Calculated properties

γ-Si$_{3}$N$_{4}$; r²SCAN+D4; atomic volume 8.2 A^3/atom [observed: Si3N4 (P63/m): volume 10.40 Å³/atom (295 K, diffraction)]
TiVW$_{2}$N$_{2}$ (titanium vanadium tungsten nitride) [C222]; r²SCAN; atomic volume 11.5 A^3/atom
Ni$_{2}$Pt$_{2}$GeSi$_{3}$ [Pm]; PET-OMat-S (machine-learned potential); atomic volume 14.2 A^3/atom
YCl (yttrium chloride) [R$\bar{3}$m]; vdW-DF-C09; atomic volume 26.6 A^3/atom
CaSi$_{2}$ (calcium silicide) [I4/mmm]; PET-MAD-S 1.6 (machine-learned potential); atomic volume 20.0 A^3/atom [observed: CaSi2 (P-3m1): volume 22.25 Å³/atom (diffraction)]
Ga3PAs2 [P3m1], P3m1 order with 17% unlike pairs; GFN1-xTB (tight binding); atomic volume 23.5 A^3/atom
TaMoS4 [C2/m], -1.5% uniaxial strain along [010]; PBE+D3(BJ); atomic volume 17.8 A^3/atom
Al$_{3}$Ni intermetallic [Pm$\bar{3}$m]; EAM (force field); atomic volume 15.4 A^3/atom
GaAl$_{2}$Sb$_{3}$ (gallium aluminum antimonide) [Imm2], +2.25% uniaxial strain along [010]; MACE-MPA-0 (machine-learned potential); atomic volume 30.2 A^3/atom
NaSbSe$_{2}$ [R$\bar{3}$m]; WC; atomic volume 25.8 A^3/atom
Ga$_{3}$PSb$_{2}$ [I4/mmm]; PET-OMAD-S (machine-learned potential) (remark: doubtful: it relaxed to a cell whose proportions differ from the given one's by over 8%); atomic volume 21.0 A^3/atom
Nb$_{2}$TaN$_{3}$ (niobium tantalum nitride) [P$\bar{6}$m2]; PBEsol; atomic volume 10.4 A^3/atom
Zr$_{6}$NiZn intermetallic [Pm$\bar{3}$]; PBEsol; atomic volume 19.3 A^3/atom
cubic LaAlO3 [Pm-3m], +0.8% biaxial strain in the (001) plane; PET-MAD-S 1.6 (machine-learned potential); atomic volume 10.9 A^3/atom [observed: unstrained LaAlO3 (Pm-3m): volume 11.11 Å³/atom (diffraction)]
Pb2HfNbO6 [#123], -1.2% biaxial strain in the (110) plane; PET-OMAD-S (machine-learned potential); atomic volume 13.3 A^3/atom
HfTaNb$_{2}$C$_{4}$ (hafnium tantalum niobium carbide) [P$\bar{6}$m2], -0.75% uniaxial strain along [0001]; SevenNet-0 (machine-learned potential); atomic volume 13.6 A^3/atom